Calculated properties

Crystal  Space group  Case  Method  Remark  Result  lab value
Janus SnSSe  -  2D sheet, layer count 3  HSE06  -  calculated band gap 1.3 eV  SnSSe (alloy, P-3m1): band gap 1.59 eV (nanostructure, diffuse reflectance)
Ga3PAs2(100) slab  Imm2  t_film = 5.9 Å  PBEsol  -  electron affinity 4.9 eV  -
MgZnSe2  P3m1  Cl substituting for Se (next to 1 Mg and 3 Zn), 1 in 18  PBE+D3(BJ)  doubtful: it includes the strain energy of another functional's geometry  substitution energy 0.8 eV  -
Nb2AlC MAX phase  P63/mmc  -  RPBE  -  density of states within about 0.4 eV of the Fermi level 0.380 states/eV per atom  -
12R-PbI2  R-3m  sheet, 1 layer  LAK  -  electron affinity 3.4 eV  -
SnSi(100) slab  Pmma  hydrogen-terminated film, 6.4 Å thick  PBE  -  electron affinity 3.8 eV  -
wurtzite cadmium(II) selenide(11-20) slab  P63mc  t_film = 4.3 Å  PBE+D3(BJ)  -  electron affinity 3.7 eV  CdSe (P63mc): electron affinity 4.95 eV (approximate value)
LaCuAl3  -  (100) film, about 8 Å thick, with Ni for the outermost Cu  PBEsol  -  mean distance to the nearest neighbour 2.559 Å; height between the outermost atoms 6.654 Å; distance from a replaced site to the nearest atom of the rest of the film 2.358 Å  -